Within r²SCAN, Lu substituting for Y in Y3Rh9Sn3Si2 (P-62m) (1 in 6) is found to have a substitution energy E_sub of -0.03 eV.

Neutral Ni on the Se site (NiSe) in a sheet of NiSe2 (36-atom simulation cell, Se-rich chemical potentials) was studied in r²SCAN, where its ΔEf equals 2.55 eV.

a monoclinic Ag8Pd3(100) slab (C2/m, monoclinic) (8.6 Å thick film) was studied in WC (remark: doubtful: it includes the strain energy of another functional's geometry), where its γ_surf equals 1.36 J/m2.

monoclinic Al4As5Sc2Se (C2, monoclinic) was studied in AM05 (remark: doubtful: it includes the strain energy of another functional's geometry), where its formation energy referenced to the C2/m phases of Sc6As5Se and Al6As5Se equals 82.33 meV atom⁻¹.

Ti7VMo4Co4 (Immm) (close pair) was studied in HSE12s, where its electronic DOS in a window of about ±0.4 eV centered on the Fermi energy equals 0.419 states/eV per atom.

A La substitutional on Mo (LaMo) in WC-type MoN (P-6m2, hexagonal) (doped with 25% lanthanum) was studied in r²SCAN, where its lattice parameter c equals 2.988 Å, its ⟨d⟩ from the doped site to its 6 NNs equals 2.443 Å and its atomic volume change ΔΩ/Ω0 equals 19.68 %.

Hf6VAs2 (P31m) was studied in r²SCAN, where its a equals 7.368 Å and its lattice parameter c equals 3.677 Å.

Within GGA-PBEsol, an orthorhombic As2In5N2P(100) slab (Imm2, orthorhombic) (7.8 Å thick film) is found to have a conduction band minimum below the vacuum level of 4.37 eV.

a trigonal Al6NiRh3(11-20) slab (P3m1, trigonal) (4.1 Å thick film) was studied in r²SCAN, where its electronic DOS in a window of about ±0.2 eV centered on the Fermi energy equals 0.691 states/eV per atom.

A neutral vacant Sb site (VSb) (next to 4 Ga) in orthorhombic Ga3InSb4 (Pmm2, orthorhombic) (32-atom supercell, referenced to the pure elements) was studied in SCAN+rVV10 (remark: doubtful: it includes the strain energy of another functional's geometry), where its ΔEf equals 3.47 eV.

Within MACE-MPA-0 (machine-learned potential), a Sn substitutional on Sb (Sn_{Sb}) (6-fold site) in orthorhombic CaSb4V3 (Fmmm, orthorhombic) (on 1 of 16 sublattice sites) is found to have a substitution energy E_sub of 0.20 eV.

a tetragonal AsNpTe(100) slab (P4/nmm, tetragonal) (8.1 Å thick film) was studied in r²SCAN (remark: doubtful: the cell isn't fully relaxed), where its γ_surf equals 0.66 J/m2.

Within HSE, a Ti substitutional on vanadium (Ti_{V}) (13-fold site) in a sheet of S2V3 (doped with 16.7% titanium) is found to have an electronic DOS in a window of about ±0.4 eV centered on the Fermi energy of 0.470 states/eV per atom.

a monoclinic AlGaIn2Se6(001) slab (C2/c, monoclinic) (5.3 Å thick film) was studied in HSE, where its mean distance to the closest neighbouring atom equals 2.439 Å, its slab thickness d between the centres of the outermost atoms equals 3.588 Å and its smallest interatomic separation equals 2.313 Å.

Within r²SCAN, a S substitutional on As (SAs) in hexagonal AsKZn (P-6m2, hexagonal) (on 1 of 12 sublattice sites) (remark: doubtful) is found to have a substitution energy E_sub of -0.18 eV.

Within GGA-PBEsol, tetragonal HfO3Sr (I4/mcm, tetragonal) is found to have a formation enthalpy of -3.51 eV/atom. In experiments on HfO3Sr (Pnma), the formation enthalpy is -426.26 kcal/mol (298 K).

trigonal Cl6NaRb2Rh (P-3m1, trigonal) was studied in r²SCAN, where its volume equals 28.0 Å³/atom.

The (10-10) surface of Sr2CaO3 (P-3m1) (6.1 Å film) was studied in r²SCAN+D4, where its γ_surf equals 1.70 J/m2.

A Ti substitutional on vanadium (Ti_{V}) (site 4 of 7) in orthorhombic V15W (Cmmm, orthorhombic) (doped with 6.67% titanium) was studied in r²SCAN+D3(BJ)-ATM+SOC, where its electronic DOS in a window of about ±0.4 eV centered on the Fermi energy equals 1.556 states/eV per atom.

Within TASK, a monoclinic IrNa2O4(001) slab (C2/m, monoclinic) (5.2 Å thick film) is found to have a net magnetic moment μ of 0.14 μ_B/atom.

an orthorhombic Mo3TaTi(010) slab (Fmm2, orthorhombic) (6.8 Å thick film) was studied in r²SCAN+SOC, where its E_vac − EF equals 4.77 eV.

CrB-type BNb was studied in GGA-PBEsol, where its volume equals 11.2 Å³/atom. As measured, it has a volume of 11.39 Å³/atom (diffraction).

Within HSEsol, tetragonal NbV4W5 (P4/mmm, tetragonal) is found to have a calculated Eg of 0.00 eV.

Within LDA, the neutral N interstitial (N_{i}) in orthorhombic Al12RhRu (Amm2, orthorhombic) (simulation box of 28 atoms) is found to have an electronic DOS in a window of about ±0.4 eV centered on the Fermi energy of 0.292 states/eV per atom.